Simulation summary

## Na5InF8 in R-3m, no. 166
HSE12 results
calculated smallest direct gap: 7.332 eV

## C12H12O4 in C2/m, no. 12
DD-r²SCANH results
calculated smallest direct gap: 8.150 eV

## ordered InP0.5As0.5 in P3m1, no. 156
PBEsol results
remark: doubtful: the gap is so narrow that the bands may be crossed or inverted
calculated smallest direct gap: 0.062 eV

## AsTaO4 in Cmc21, no. 36
LDA results
calculated smallest direct gap: 2.839 eV

## SiO2 in Ama2, no. 40, under 8 GPa pressure
r²SCAN0 results
calculated smallest direct gap: 9.367 eV
measured: SiO2 (P42/mnm) at ambient pressure: optical gap = 8.75 eV (single crystal, 290 K, optical absorption threshold)

## C6H2B2F2Se4 in P-1, no. 2
SCAN0 results
calculated smallest direct gap: 4.794 eV

## Hg4ZnSeTe4 in R3m, +1% uniaxial strain along [0001]
PBE0-1/3 results
calculated smallest direct gap: 1.018 eV

## Ba2BiBr in R-3m
evGW0@r²SCAN results
calculated smallest direct gap: 1.906 eV

## In2Ga4Te5Se in Cm, +3% biaxial strain in the (010) plane
r²SCAN0 results
calculated smallest direct gap: 2.393 eV

## AgGaS2 in P3m1, no. 156
GW (G0W0@HSE06) results
calculated smallest direct gap: 2.354 eV
measured: AgGaS2 (I-42d): band gap = 2.73 eV

## Ge4Se3Te in Pm, +0.8% uniaxial strain along [010]
r²SCAN+rVV10 results
calculated smallest direct gap: 0.931 eV

## BiSeI in P21/m, no. 11, (100) in-plane biaxial strain of +1%, no out-of-plane cell relaxation
LDA results
calculated smallest direct gap: 1.436 eV
measured: BiSeI (Pnma): smallest direct gap = 1.39 eV (film, room-temperature photoluminescence peak)